* triclinic WCuO4: PBEsol (remark: not the ground state) N(E) within ~0.4 eV of E_F 0.209 states/eV per atom, near-E_F spin polarization -23.67 %, largest local magnetic moment (spin contribution) 0.607 μ_B [experiment: ordered moment = 0.67 μB (triclinic cuproscheelite, for Cu)]
* trigonal MgCaGe in P31m, no. 157, V(Mg)⁰ defect, 27-atom cell: HSE06 theoretical maximum gap around the Fermi energy 0.418 eV, theoretical occupied-unoccupied gap 0.000 eV
* orthorhombic NiTaSi in Pnma, no. 62: SevenNet-l3i5 (machine-learned potential) average volume per atom 13.5 Å^3/atom
* double perovskite TiZnLa2O6, Se(O) defect (site 3 of 3), 1 in 24: MS0 theoretical maximum gap around the Fermi energy 3.158 eV, theoretical occupied-unoccupied gap 3.158 eV [experiment: undoped TiZnLa2O6 (P21/c): band gap = 3.9 eV (powder, diffuse reflectance)]
* AlB2-type HfB2 in P6/mmm, no. 191, Te(B) defect, 1 in 16: LDA (remark: doubtful: it includes the strain energy of another functional's geometry) substitution energy 10.41 eV
* orthorhombic ZnInScSe3 in Cmcm, no. 63, (110) facet, 11.2 Å film: HISS theoretical minimum direct band gap 2.729 eV
* rhombohedral CuNiCo2 in R3m, no. 160, (11-20) facet, 6.2 Å film: r²SCAN (remark: doubtful: it includes the strain energy of another functional's geometry) specific surface energy 2.35 J/m2
* orthorhombic Sn2SrSe3 in Pmc21, no. 26, (110) facet, 11.3 Å film: HISS E_vac − E_VBM 4.57 eV